DFT results

Crystal & Symmetry & Case & Functional & Remark & Volume [Å³ per atom] & observed \\
\hline
ordered Si$_{0.5}$Ge$_{0.25}$Sn$_{0.25}$ & P3m1 & - & MACE-MPA-0 (machine-learned potential) & - & 24.7 & - \\
GaAlNP & Pmm2 & -1.5% uniaxial strain along [100] & PBEsol & - & 15.0 & - \\
ordered Hf$_{0.5}$Zr$_{0.5}$ & R$\bar{3}$m & - & PET-OMat-S (machine-learned potential) & - & 22.8 & - \\
Ta$_3$Mn$_8$Hg & Cm & - & PBE & - & 13.3 & - \\
wurtzite aluminium nitride & - & -1.2% uniaxial strain along [0001] & PBE+D3(BJ) & - & 10.4 & unstrained AlN (P63mc): volume 10.43 Å³/atom (diffraction) \\
ordered In$_{0.5}$Ga$_{0.5}$P & P3m1 & +2% uniaxial strain along [0001] & CHGNet 0.3.0 (machine-learned potential) & - & 23.2 & - \\
TiF$_2$Cl$_2$ & Cmmm & +0.5% biaxial strain in the (010) plane & rev-vdW-DF2 & - & 22.9 & - \\
Cs$_2$LiGaCl$_6$ & Fm$\bar{3}$m & at 4 GPa & SevenNet-l3i5 (machine-learned potential) & - & 23.7 & - \\
MnFe$_2$Co$_2$ & Fmmm & -2% biaxial strain in the (001) plane & MEAM (force field) & - & 11.3 & - \\
CuMo$_3$ & R$\bar{3}$m & - & EAM (force field) & doubtful: it relaxed to a cell whose proportions differ from the given one's by over 8% & 16.5 & - \\
InPS4 & I-4 & at 4 GPa & PET-OMAD-S+D3(BJ) (machine-learned potential) & - & 20.0 & InPS4 (I-4) at ambient pressure: volume 23.87 Å³/atom (diffraction) \\
fluorite zirconium oxide & - & - & LDA & - & 10.6 & volume 11.34 Å³/atom (diffraction) \\
HfZr2TiSi4 & Pmm2 & at 6 GPa & MACE-MPA-0 (machine-learned potential) & - & 16.4 & - \\
ordered W$_{0.5}$Mo$_{0.5}$O$_3$ & P2$_1$/m & +2% biaxial strain in the (001) plane & PBE & - & 14.8 & - \\
Mg$_5$Hg & P2/m & - & PET-OMat-S (machine-learned potential) & - & 22.3 & - \\
Sn3Si2C3 & Amm2 & - & PBE & - & 18.5 & - \\
Mn$_2$AgZn & P4/mmm & - & PBEsol & - & 14.1 & - \\
ordered Hg$_{0.25}$Zn$_{0.75}$S & P3m1 & +0.75% biaxial strain in the (0001) plane & Stillinger-Weber (force field) & - & 21.2 & - \\
Ge$_2$VBiS$_5$ & P3m1 & - & rVV10 & - & 21.8 & - \\
beta-mercury(II) sulfide & F$\bar{4}$3m & - & PET-MAD-S 1.6+D3(BJ) (machine-learned potential) & - & 25.7 & volume 25.05 Å³/atom (diffraction) \\
Ta$_5$TiC$_6$ & C2/m & +1.2% biaxial strain in the (001) plane & PBEsol & - & 11.0 & - \\
NiPt$_2$ & Fm$\bar{3}$m & - & EAM (force field) & - & 14.7 & - \\
InGaAl2N4 & Cm & under uniaxial strain of -1.2% in the [010] direction & PBEsol & - & 11.8 & - \\
NbMoTiVSi$_4$ & Pmm2 & -2.4% biaxial strain in the (010) plane & LDA & - & 13.8 & - \\